crystal & space group & case & theory & remark & result & experimental value \\
\hline
InAlN2 & R3m & - & LDA & - & hole mass (harmonic mean over directions) 0.372 m_e & - \\
rock-salt OSr & - & at 9 GPa & PBEsol & without LO-TO splitting & highest zone-center phonon 255 cm-1 & OSr (Fm-3m) at ambient pressure: highest zone-centre phonon 224.2 cm⁻¹ (TO mode) \\